At the GGA-PBE level, PtFe [#166] shows a length of lattice vector a of 2.728 Å, a c of 13.14 Å, a density ρ of 14.76 g cm⁻³, a mean nearest-neighbor separation of 2.698 Å and a closest atom–atom distance of 2.698 Å. In the lab, PtFe (P4/mmm) shows a density of 15.5 g/cm³ (equiatomic permanent-magnet alloy).
According to HSE06@PBE, a (100)-oriented surface of GaAlP$_{2}$ [#31] (3.8 Å slab) has a valence band maximum below the vacuum level of 6.4 eV.
According to r²SCAN, selenium incorporated on the tellurium sublattice in CdHgTe$_{2}$ [#115] (1 out of 16) has a substitutional energy of -0.2 eV.
According to CHGNet 0.3.0 (machine-learned potential), a (0001)-oriented surface of corundum-type In$_{2}$O$_{3}$ (12.3 Å slab) has a surface energy of 0.8 J/m^2.
According to GGA-PBEsol, a (010)-oriented surface of Zn$_{5}$S$_{3}$SeTe [#44] (5.9 Å slab) has a valence band maximum below the vacuum level of 5.1 eV.
At the GGA-PBEsol level, the (11-20) surface of CaZrO3 [P3m1] (5.3 Å film) shows a valence band maximum below the vacuum level of 5.1 eV.
According to GGA-PBEsol, Ir substituting for Pd in Mg2Pd3O8 [P63mc] (1 in 6) (remark: doubtful) has a net μ$_{spin}$ per cell of 1 μ_B and a largest local spin magnetic moment μ$_{spin}$ of 0.375 μ_B.
At the GGA-PBEsol level, Si shows a cell volume per atom of 20 A^3/atom. As measured, it has a volume of 20.02 Å³/atom (diffraction).
At the SevenNet-l3i5 (machine-learned potential) level, a (100)-oriented surface of gamma-TiCu [#129] (9.4 Å slab) shows a surface energy of 1.9 J/m^2.
At the GGA-PBEsol level, a (010)-oriented surface of VGeO$_{4}$ [#65] (12.9 Å slab) shows a surface energy of 0.6 J/m^2.
At the r²SCAN level, ilmenite NiTiO$_{3}$ [#148] (remark: not the ground state) shows a largest local spin magnetic moment μ$_{spin}$ of 1.627 μ_B. As measured, NiTiO3 (R-3) has an ordered moment of 2.2 μB (trigonal, for Ni, 4.2 K).
At the revPBE+D3 level, a (110)-oriented surface of CdTe (11.3 Å slab) (remark: doubtful: it includes the strain energy of another functional's geometry) shows a surface energy of 0.4 J/m^2.